DFT results

When TiNb3CN3 (P4/mmm) ((001) plane strained biaxially by -1%) is calculated with r2SCAN (remark: doubtful), the ΔE vs. the undeformed cell is 4.559 meV atom⁻¹. We ran rev-vdW-DF2 on h-boron nitride (P6_3/mmc) (under uniaxial strain of -2% in the [11-20] direction) and found that its volume per atom is 8.8 Å^3/atom. In the lab, unstrained BN (P63/mmc) shows a volume of 9.04 Å³/atom (diffraction). When IrRhPt6 (P-6m2) ((0001) plane strained biaxially by -2.4%) is calculated with r²SCAN+D3(BJ)+SOC, the density of states within about 0.2 eV of the Fermi energy is 1.359 states/eV per atom. We ran PBEsol on TiMoN2 (P-6m2) and found that its density of states within about 0.2 eV of the Fermi energy is 0.507 states/eV per atom. When TaWSe4 (Pmmn) (under uniaxial strain of +1% in the [001] direction) is calculated with PBE+D3(BJ) (remark: doubtful), the density of states within about 0.4 eV of the Fermi energy is 0.457 states/eV per atom. When Ni6Si2Ge (P-6) is calculated with r2SCAN, the density of states within about 0.2 eV of the Fermi energy is 0.289 states/eV per atom. We ran PET-OMat-S (machine-learned potential) on HfWAlC (P-6m2) and found that its lowest ω_opt(Γ) (< 0 if imaginary) is 57.18 cm-1. We ran r2SCAN on Fe3AlSi (Pm-3m) and found that its largest single-site spin moment (m_max) is 2.167 μ_B.